{"formula": "ZrTa₃C₄", "sg": "I4/mmm", "xc": "r²SCAN", "surface energy for the energetically favored orientation and termination [J m⁻²]": 1.67, "work function Φ for the most stable facet and termination [eV]": 3.17}
{"formula": "beta-Ga2Se3", "sg": "Cc", "observed": "volume 24.56 Å³/atom (diffraction)", "xc": "r²SCAN", "atomic volume [Å^3/atom]": 25.2}
{"formula": "LiInSnO₄", "sg": "P4₁22", "xc": "r2SCAN+rVV10", "E_form [eV per atom]": -1.95}
{"formula": "HgCd₂Te₂S", "sg": "Cmc2₁", "xc": "r2SCAN+rVV10", "E_form [eV per atom]": -0.44}